DFT results

Q: What does GGA-PBEsol give for AlCdIr₂ (P4/mmm, tetragonal)?
A: The E_f is -0.36 eV/atom.

Q: What does GGA-PBEsol give for Pb2CuS3 (Immm) (remark: without LO-TO splitting)?
A: The top zone-centre optical mode is 322 1/cm.

Task: estimate the HSE06 hybrid DFT result for Zr₂PbBa₃O₉ (P-3m1, trigonal) (remark: doubtful).
Answer: orientationally averaged effective hole mass (harmonic average) 1.180 m0

Q: What does HSE06 hybrid DFT give for MgLiAgTiSe4 (I-4)?
A: The E_f is -1.09 eV/atom.

Task: estimate the HSE06 hybrid DFT result for Hf₃MgN₄ (Pm-3m, cubic) (+2.4% [001]/[110] shear strain).
Answer: calculated band gap Eg 0.00 eV

Task: estimate the r2SCAN+D3(BJ) result for 2H-TaS2 (P63/mmc) (+1.5% uniaxial strain along [11-20]) (remark: without LO-TO splitting).
Answer: top zone-centre optical mode 406 1/cm
Experiment gives unstrained TaS2 (2H, P63/mmc) a highest zone-centre phonon of 404 cm⁻¹ (single crystal, 300 K, Raman spectroscopy).

Task: estimate the LAK result for In₂Ge₂Te₇ (Fd-3m, cubic) (remark: doubtful: it includes the strain energy of another functional's geometry).
Answer: E_f 0.21 eV/atom

Task: estimate the HSE06 hybrid DFT result for Nb₂Ta₂CN (P3m1, trigonal) (biaxially strained by -2% in the (11-20) plane).
Answer: density of states within about 0.2 eV of the Fermi energy 0.288 states/eV per atom, energy relative to the unstrained structure 19.60 meV per atom and mean in-plane normal stress in the tension-positive convention -11.98 GPa

Task: estimate the MACE-MPA-0 (machine-learned potential) result for PbLi₂ (Cmcm, orthorhombic).
Answer: bulk modulus B 25 GPa

Q: What does PET-OMAD-S (machine-learned potential) give for Ga₇P₂As₄Sb (R3m, rhombohedral)?
A: The E_f is -0.29 eV/atom.

Task: estimate the SCAN+rVV10 result for zinc metatitanate (Cmc2₁, orthorhombic).
Answer: calculated minimum direct band gap 2.879 eV
When ZnTiO3 (R-3) is measured, the band gap is 3.06 eV.

Task: estimate the r2SCAN meta-GGA result for Na2LaBiSe4 (P2/m).
Answer: mean atomic volume 27.8 Å³/atom

Task: estimate the r2SCANh result for ordered Ga₀.₇₅Al₀.₂₅Sb (P-43m, cubic) (under an applied pressure of 4 GPa).
Answer: calculated minimum direct band gap 1.429 eV

Q: What does HSE06 hybrid DFT give for ordered In₀.₄Ga₀.₆N (I-4m2, tetragonal)?
A: The lowest ω_opt(Γ) (< 0 if imaginary) is 91.85 1/cm.

Task: estimate the r2SCAN meta-GGA result for SnAg₄Sb (P4/mmm, tetragonal) (biaxially strained by +1.5% in the (110) plane) (remark: doubtful).
Answer: energy relative to the unstrained structure 2.389 meV per atom

Task: estimate the RPA@r2SCAN result for BaKAs (F-43m, cubic).
Answer: E_f -0.92 eV/atom